Within HISS, the (101) surface of Ca5Pd4Au in P4/mmm (13.7 Å film) is found to have a calculated band-gap energy of 0.00 eV.
Within HISS, an isolated sheet of silicon monoselenide (SiSe) in Cmc21, No. 36 (2-layer) is found to have a calculated band-gap energy of 1.45 eV.
The (100) facet of Rb2MgClBr3 in Immm, No. 71 (5.0 Å thin film) was studied in HSE06, where its calculated band-gap energy equals 4.88 eV.
The (010) surface of Cs2Cu2SSe in Amm2 (5.4 Å film) was studied in r2SCAN, where its calculated band-gap energy equals 1.62 eV.
Within HSE06, the (100) facet of MgZr2In in I4/mmm, No. 139 (10.9 Å thin film) is found to have a calculated band-gap energy of 0.00 eV.
An isolated sheet of BiSb3Te6 in Pm, No. 6 (layer count 1) was studied in PBE0@PBE, where its calculated band-gap energy equals 1.77 eV. In the lab, bulk BiSb3Te6 (alloy, R-3m) shows a band gap of 0.17 eV (FTIR absorption edge).
The (100) facet of platinum monoboride (PtB) in I4/mmm, No. 139 (3.8 Å thin film) was studied in HISS+SOC, where its calculated band-gap energy equals 0.00 eV.
The (001) facet of PtNiZn3 in C2/c, No. 15 (8.6 Å thin film) was studied in HSE12, where its calculated band-gap energy equals 0.00 eV.